First-principles data

| crystal | symmetry | system | theory | remark | result | experiment |
|---|---|---|---|---|---|---|
| Ba₄SbAs₃O₁₄ | C2/m | - | SevenNet-l3i5 (machine-learned potential) | - | arithmetic mean of the Voigt and Reuss shear moduli 70.11 GPa; VRH Young's modulus 176.0 GPa; largest normal-mode wavenumber at the simulation cell's Brillouin-zone center 716.9 1/cm; Poisson's ratio (Voigt–Reuss–Hill average) 0.255; polycrystalline longitudinal sound velocity 5.967 km s⁻¹; speed of sound (shear waves, polycrystal) 3.421 km s⁻¹ | - |
| Rb₂SrMgSb₂ | P-4m2 | - | r2SCAN | - | calculated density 3.651 g/cc; mean NN distance 3.370 Å; unit-cell parameter a 5.260 Å; unit cell dimension c 8.654 Å; average of the 4 shortest interatomic distances from the Sr site 3.163 Å | - |
| Cs₂NaInH₆ | Fm-3m | under 3 GPa pressure | r2SCAN | - | unit-cell parameter a 8.559 Å; calculated density 4.339 g/cc; mean NN distance 2.203 Å; shortest In nearest-neighbour distance 1.948 Å; largest In–ligand distance in the first coordination shell 1.948 Å; relative volume change -9.654 % | - |
| ordered GaP₀.₅As₀.₂₅Sb₀.₂₅ | P-4m2 | - | PBE0 | - | computed min. direct gap 2.005 eV | - |
| Hg3Zn3Se5Te | P3m1 | - | AM05 | doubtful: it includes the strain energy of another functional's geometry | formation enthalpy -0.37 eV per atom | - |
| Ni₃In₂Sn | P6/mmm | - | r2SCAN | - | product of resistivity and electron mean free path along the c direction 7.274 10⁻¹⁶ Ω m² | - |
| AgNaSn₂F₆ | R3 | - | PBEsol | - | V/N 15.2 A^3/atom | - |
| ordered LuHf₀.₅Zr₀.₅NO₂ | C2 | - | PBEsol | without LO-TO splitting | maximum zone-center phonon frequency (no LO-TO splitting) 833 1/cm | - |
| RbClF | I4/mmm | on the lattice of CsClF | r2SCAN | - | total (electronic + ionic) dielectric constant 12.2 | - |
| RbLiPtF6 | P312 | - | PBEsol | - | elastic constant C33 42.95 GPa; elastic constant C44 13.28 GPa; Poisson's ratio (Voigt–Reuss–Hill average) 0.311; polycrystalline longitudinal sound velocity 3.046 km s⁻¹; speed of sound (shear waves, polycrystal) 1.596 km s⁻¹; θ_D from elastic constants 208.5 K | - |
| Th₃N₄ | R-3m | - | r2SCAN | - | formation enthalpy -1.85 eV per atom | formation enthalpy -309.6 kcal/mol (298 K, reaction bomb calorimetry) |
| CuGe₄S₂Se₃ | R3m | - | r2SCAN | doubtful: it relaxed to a cell whose proportions differ from the given one's by over 8% | electronic density of states near the Fermi level (within about 0.2 eV) 0.227 states/eV per atom | - |
| Y2FeZnC | P4/mmm | +3.6% uniaxial strain along [110] | HSE12s | - | V/N 18.0 A^3/atom | - |
| CsLi2P | R-3m | - | PET-MAD-S 1.6 (machine-learned potential) | - | bulk modulus 22 GPa | - |
| ordered In₀.₂₅Ga₀.₇₅As₀.₅Sb₀.₅ | Amm2 | under 4 GPa pressure | optB88-vdW | - | V/N 26.3 A^3/atom | - |
| TiCo₄Cu₃ | I4/mmm | constrained to the TiCo₄Al₃ lattice | SOGGA | - | net magnetization 0.38 μB/atom | - |
| Sc₂NiGa₃ | P3m1 | - | MACE-MPA-0 (machine-learned potential) | - | formation enthalpy -0.62 eV per atom | - |
| LiSr₂AsO | P4/mmm | - | rMS-RPBEl | doubtful: the gap is so narrow that the bands may be inverted | CBM effective mass 0.21 m_e | - |
| InGa₄P₂Bi₃ | R3m | - | r2SCAN | - | electronic density of states near the Fermi level (within about 0.2 eV) 0.070 states/eV per atom | - |
| AlVO4 | Cmcm | - | AM05 | - | formation enthalpy -2.71 eV per atom | - |
| ScGaAlN3 | Imm2 | -1.5% uniaxial strain along [010] | SCAN+rVV10 | - | V/N 9.6 A^3/atom | - |
| Y₂Fe₂CSi₂ | C2/m | under 3 GPa pressure | PBEsol | - | lowest q = 0 optical phonon frequency ν_opt (minus sign if imaginary) 152.9 1/cm | - |
| AlSb | F-43m | -2.4% biaxial strain in the (001) plane | HSE06 | without LO-TO splitting | maximum zone-center phonon frequency (no LO-TO splitting) 332 1/cm | unstrained AlSb (F-43m): highest zone-centre phonon 319 cm⁻¹ (infrared reststrahlen reflectivity) |
| ordered Mg₀.₂₅Hg₀.₂₅Zn₀.₅Se | P-4m2 | (001) plane strained biaxially by -3% | PBEsol | - | lowest q = 0 optical phonon frequency ν_opt (minus sign if imaginary) 24.70 1/cm | - |